{"formula": "trigonal GePb3Sn2", "sg": "#156", "case": "(11-20) facet, 9.5 Å thick", "xc": "WC", "E_vac − E_F [eV]": 3.99}
{"formula": "TaSiC2", "sg": "R3m", "case": "(11-20) surface, 9.6 Å film", "xc": "r²SCAN", "E_vac − E_F [eV]": 4.00}
{"formula": "L10 CuNi", "case": "(110) facet, 14.0 Å thick", "xc": "r²SCAN", "E_vac − E_F [eV]": 4.87}
{"formula": "rhombohedral AgCo", "sg": "#166", "case": "(11-20) facet, 5.4 Å thick", "xc": "GGA-PBE", "E_vac − E_F [eV]": 4.20}
{"formula": "4Hc-Se2Ta", "case": "2D form, 2-layer", "xc": "PBE+D3(BJ)", "E_vac − E_F [eV]": 5.41, "measured": "Se2Ta (P63/mmc): work function = 5.5 eV (film, 4 layers, in-situ ultraviolet photoemission)"}
{"formula": "tetragonal NbO4Ti", "sg": "#119", "case": "(100) facet, 7.8 Å thick", "xc": "GGA-PBEsol", "E_vac − E_F [eV]": 3.86}
{"formula": "hexagonal HfN", "sg": "#194", "case": "(10-10) facet, 10.9 Å thick", "xc": "GGA-PBE", "E_vac − E_F [eV]": 3.85, "measured": "HfN (Fm-3m): work function = 3.7 eV"}
{"formula": "HfTe2", "sg": "P-3m1", "case": "sheet, 3 layers", "xc": "r²SCAN", "E_vac − E_F [eV]": 4.85}
{"formula": "GaSe", "case": "neutral point defect V_Ga in a sheet, 36-atom supercell", "xc": "HSE", "remark": "doubtful", "E_vac − E_F [eV]": 5.95}
{"formula": "VCo2Sn", "sg": "Fm-3m", "case": "(110) surface, 8.4 Å film", "xc": "GGA-PBEsol", "E_vac − E_F [eV]": 4.57}
{"formula": "rhombohedral CGe4Si5", "sg": "#160", "case": "(11-20) facet, 7.5 Å thick", "xc": "LDA", "E_vac − E_F [eV]": 4.82}
{"formula": "AgP2BiS6", "case": "Si substituting for P (site 1 of 2) in a sheet, 1 in 6", "xc": "r²SCAN", "E_vac − E_F [eV]": 6.33}
{"formula": "tetragonal PdPtSi", "sg": "#119", "case": "(100) facet, 4.1 Å thick", "xc": "PW91", "E_vac − E_F [eV]": 5.12}
{"formula": "Heusler AlRu2Ti", "case": "(110) facet, 8.5 Å thick", "xc": "r²SCAN", "E_vac − E_F [eV]": 4.61}
{"formula": "CdO", "case": "(001)-oriented film, thickness of about 7 Å, with substitution of the outermost Cd by Mn", "xc": "GGA-PBEsol", "E_vac − E_F [eV]": 3.94}
{"formula": "NiS", "sg": "P42/mmc", "case": "(101) surface, 11.4 Å film", "xc": "LDA", "E_vac − E_F [eV]": 5.31}
{"formula": "AlCoCu", "case": "(100)-oriented film, slab thickness of about 7 Å", "xc": "r²SCAN", "remark": "doubtful", "E_vac − E_F [eV]": 4.29}
{"formula": "ClY", "case": "point defect I_Cl in a sheet, substitution level 1/18", "xc": "r²SCAN", "E_vac − E_F [eV]": 4.46}
{"formula": "tetragonal As2CuY", "sg": "#129", "case": "(100) facet, 3.9 Å thick", "xc": "vdW-DF", "E_vac − E_F [eV]": 4.16}
{"formula": "rhombohedral As2Mo2O", "sg": "#166", "case": "(0001) facet, 12.6 Å thick", "xc": "r²SCAN", "E_vac − E_F [eV]": 4.82}
{"formula": "WMoS2Te2", "sg": "Cm", "case": "sheet, 3 layers", "xc": "PBE+D3(BJ)", "remark": "doubtful", "E_vac − E_F [eV]": 3.21}
{"formula": "tetragonal AlGaIrRu", "sg": "#99", "case": "(110) facet, 8.5 Å thick", "xc": "MS2", "E_vac − E_F [eV]": 4.91}
{"formula": "CrNbC2", "sg": "P-6m2", "case": "(11-20) surface, 7.3 Å film", "xc": "r²SCAN", "remark": "doubtful", "E_vac − E_F [eV]": 3.86}
{"formula": "orthorhombic PtSi2Ti", "sg": "#31", "case": "(010) facet, 10.9 Å thick", "xc": "r²SCAN", "E_vac − E_F [eV]": 4.13}
{"formula": "NTi", "case": "(001) facet, 19.1 Å thick", "xc": "GGA-PBEsol", "E_vac − E_F [eV]": 3.03, "measured": "NTi (Fm-3m): work function = 4.6 eV"}
{"formula": "NbNiAl2", "sg": "I-4m2", "case": "(100) surface, 5.7 Å film", "xc": "GGA-PBE", "E_vac − E_F [eV]": 4.21}
{"formula": "orthorhombic PtSiZr", "sg": "#62", "case": "(010) facet, 7.8 Å thick", "xc": "SCAN", "E_vac − E_F [eV]": 4.56}
{"formula": "tetragonal F4Pd", "sg": "#109", "case": "(100) facet, 9.9 Å thick", "xc": "GGA-PBEsol", "E_vac − E_F [eV]": 8.67}
{"formula": "CSZr2 MAX phase", "case": "(11-20) facet, 6.8 Å thick", "xc": "GGA-PBEsol", "E_vac − E_F [eV]": 3.37}
{"formula": "HfTi2", "case": "(100)-oriented film, slab thickness ca. 7 Å, Miller indices {111} in the underlying cubic lattice, Ta substitution at the outermost Ti positions", "xc": "GGA-PBEsol", "E_vac − E_F [eV]": 4.56}
{"formula": "monoclinic CoMo2S4", "sg": "#12", "case": "(100) facet, 16.9 Å thick", "xc": "GGA-PBE", "E_vac − E_F [eV]": 3.83}
{"formula": "trigonal Te", "sg": "#152", "case": "(0001) facet, 8.0 Å thick", "xc": "PW91+SOC", "E_vac − E_F [eV]": 4.56, "measured": "Te (P3121): work function = 4.73 eV (thermal work function)"}